Calculated properties

1. Cr2TeO6 [P42/mnm], +1.5% biaxial strain in the (001) plane: MACE-MPA-0 (machine-learned potential) (remark: not the ground state) volume 11.1 Å³ per atom [observed: unstrained Cr2TeO6 (P42/mnm): volume 10.35 Å³/atom (diffraction)]
2. InAuS2 [P3m1, no. 156]: DFT-PBE (remark: doubtful) average band velocity magnitude at E_F 3.907 10⁵ m/s
3. SnSiO4 [Cmmm, no. 65], fixed GeSiO4 cell: DFT-PBEsol directionally averaged hole effective mass (harmonic mean) 1.181 m_0
4. Hf2SSe2Te [Cm, no. 8], +1.2% uniaxial strain parallel to [001]: PBE+D3(BJ) (remark: doubtful) density of states within about 0.4 eV of the Fermi energy 0.149 states/eV per atom
5. TlLa3 [Pm-3m, no. 221]: PET-OMat-S (machine-learned potential) lowest optical phonon frequency at Γ (imaginary shown as negative) 31.24 cm-1
6. NbNa3Se4 [I-43m, no. 217]: DFT-PBEsol (remark: doubtful: it includes the strain energy of another functional's geometry) E_form -0.92 eV/atom
7. AlP (aluminum monophosphide) [Fm-3m, no. 225], fixed AlAs cell: DFT-r2SCAN (remark: without LO-TO splitting) ω_max(Γ) 70 cm-1 [observed: unstrained AlP (zincblende, F-43m): zone-centre TO phonon 440 cm⁻¹]
8. AgAl3 [C2/m], started as P-1: WC volume 16.4 Å³ per atom
9. cubic perovskite lead(II) zirconate: optB88-vdW volume 14.5 Å³ per atom [observed: PbZrO3 (Pbam): volume 14.25 Å³/atom (300 K, diffraction)]
10. CsBiF4 [R-3m]: HSE06@PBE computed band-gap energy 6.10 eV
11. CrVS4 [P-6m2], +1.5% biaxial strain in the (0001) plane: LDA (VWN) computed band-gap energy 0.00 eV
12. PtCs2H3F3 [Fmm2, no. 42]: PBE0 computed direct gap E_g,dir 4.992 eV
13. PbCo4Fe2Si [R-3m, no. 166], +1% (0001) biaxial strain, out-of-plane dimension fixed: DFT-PBE mean NN distance 2.384 Å, shortest Si–X distance (X in the first shell) 2.261 Å, longest Si bond length in the first coordination shell 2.466 Å
14. WRuCN [Pmm2, no. 25]: DFT-PBEsol volumetric mass density 12.97 g/cm^3, mean NN distance 2.144 Å, a 2.808 Å, b-axis length 2.924 Å, unit-cell parameter c 4.848 Å, average Ru-site bond length (6 nearest neighbors) 2.175 Å
15. Mg6PAs3 [R-3m, no. 166]: DFT (LDA) (remark: doubtful: it includes the strain energy of another functional's geometry) E_form -0.47 eV/atom
16. Al2CuAg [R3m, no. 160]: EAM (force field) volume 15.7 Å³ per atom
17. Al3InN4 [Cm, no. 8], -3% uniaxial strain parallel to [010]: HSE06@PBE computed direct gap E_g,dir 3.345 eV
18. Sn2In2Co4La3 [Immm, no. 71]: DFT-PBE net spin moment 0.50 μB per atom
19. Sn4SiSe10 [P-3m1, no. 164]: optB88-vdW G_VRH 17.98 GPa, Young's modulus E in the Hill approximation 45.51 GPa, single-crystal elastic constant C11 98.17 GPa, single-crystal elastic constant C12 28.86 GPa, single-crystal elastic constant C13 16.51 GPa
20. cubic perovskite caesium calcium fluoride: PET-OMat-S (machine-learned potential) (remark: without LO-TO splitting) ω_max(Γ) 333 cm-1
21. Bi4Sb [I4/mmm, no. 139]: DFT-PBE volume 30.8 Å³ per atom
22. Cd2SSe, atomically thin sheet: DFT-PBE VBM depth below vacuum 4.90 eV
23. In2O3 [P-3m1]: DFT-PBEsol (remark: doubtful; without LO-TO splitting) ω_max(Γ) 518 cm-1 [observed: In2O3 (Ia-3): highest zone-centre phonon 636 cm⁻¹ (at 10 K, by Raman spectroscopy, on a single crystal)]
24. LiTaO3 [Pm-3m]: DFT-r2SCAN volume 12.1 Å³ per atom [observed: LiTaO3 (R3c): volume 10.57 Å³/atom (293 K, diffraction)]
25. Cu3PTe4 [I-42m, no. 121]: MACE-MPA-0 (machine-learned potential) single-crystal elastic constant C44 18.81 GPa, Hill-averaged Poisson ratio 0.349, longitudinal sound speed in the polycrystalline material 3.471 km s⁻¹, transverse acoustic velocity v_T in polycrystalline form 1.670 km s⁻¹, Debye temperature Θ_D from the average sound velocity 188.1 K
26. Cr4AlAuS8 [F-43m, no. 216]: MACE-MPA-0 (machine-learned potential) incompressibility 89 GPa
27. ZrTiNi4Si4 [Cmmm, no. 65]: MACE-MPA-0 (machine-learned potential) G_VRH 83.75 GPa, Young's modulus E in the Hill approximation 215.9 GPa, Hill-averaged Poisson ratio 0.289, longitudinal sound speed in the polycrystalline material 6.851 km s⁻¹, transverse acoustic velocity v_T in polycrystalline form 3.732 km s⁻¹, Debye temperature Θ_D from the average sound velocity 521.4 K
28. Hg2STe [P-4m2, no. 115]: r2SCAN+rVV10 volume 30.2 Å³ per atom
29. NiCr2O4 [Fd-3m], -2.25% uniaxial strain along [001], other dimensions held: BLYP computed band-gap energy 0.00 eV [observed: unstrained NiCr2O4 (spinel, Fd-3m): optical gap 1.8 eV (ceramic, 298 K, direct-transition plot, UV-Vis absorption)]
30. GeAs2S2Te2 [Imm2, no. 44], 3 GPa: DFT-PBEsol computed band-gap energy 0.00 eV
31. TiCuW2 [R3m]: SCAN density of states within about 0.2 eV of the Fermi energy 1.024 states/eV per atom
32. RuMoV2 [Fm-3m, no. 225], 6 GPa: MACE-MPA-0 (machine-learned potential) lowest optical phonon frequency at Γ (imaginary shown as negative) 197.9 cm-1